crystal, space group, case, theory, remark, result, experiment
NaSSe2Tl, No. 8, -, PBEsol, doubtful, mean electronic dielectric constant ε_∞ 11.82; long-wavelength index of refraction (isotropic average) 3.438, -
ilmenite CdSnO3, R-3, +2.4% biaxial strain in the (10-10) plane, PBEsol, doubtful, mean electronic dielectric constant ε_∞ 5.100; long-wavelength index of refraction (isotropic average) 2.258, -
Y2ScCu3O6, C2/m, -, PBEsol, -, mean electronic dielectric constant ε_∞ 5.396; long-wavelength index of refraction (isotropic average) 2.323, -
KLaSn2O6, C2/m, -, r²SCAN+D3(BJ), -, mean electronic dielectric constant ε_∞ 3.182; long-wavelength index of refraction (isotropic average) 1.784, -
O3SrTi, No. 11, -, PBEsol, -, mean electronic dielectric constant ε_∞ 3.594; long-wavelength index of refraction (isotropic average) 1.896, "O3SrTi (Pm-3m): electronic permittivity 6.2 (square of refractive index); O3SrTi (cubic, Pm-3m): refractive index 2.41 (298 K)"
AsNOTh2, No. 156, +1% biaxial strain in the (0001) plane, PBEsol, doubtful, mean electronic dielectric constant ε_∞ 9.901; long-wavelength index of refraction (isotropic average) 3.147, -
Hf2Se8SnZr, No. 156, -, HLE16, doubtful, mean electronic dielectric constant ε_∞ 9.040; long-wavelength index of refraction (isotropic average) 3.007, -
CsIO3, No. 160, -, r²SCAN+D3(BJ)-ATM, -, mean electronic dielectric constant ε_∞ 3.266; long-wavelength index of refraction (isotropic average) 1.807; birefringence (n_e − n_o) -0.118, -
Mg4S2Se2TeZn, No. 8, -, r2SCAN, -, mean electronic dielectric constant ε_∞ 4.626; long-wavelength index of refraction (isotropic average) 2.151, -
Ir2SbAsSe2, P21, "-2.25% uniaxial strain along [001], other dimensions held", r²SCAN+D3(BJ)-ATM, -, mean electronic dielectric constant ε_∞ 15.52; long-wavelength index of refraction (isotropic average) 3.939, -
Ruddlesden-Popper Sr2TiO4, I4/mmm, -, r2SCAN, -, mean electronic dielectric constant ε_∞ 4.549; long-wavelength index of refraction (isotropic average) 2.133; birefringence (n_e − n_o) -0.052, "electronic permittivity 4.5 (powder, infrared reflectivity fit)"
In2MgS4, No. 111, -, AM05, -, mean electronic dielectric constant ε_∞ 5.326; long-wavelength index of refraction (isotropic average) 2.308; birefringence (n_e − n_o) -0.094, -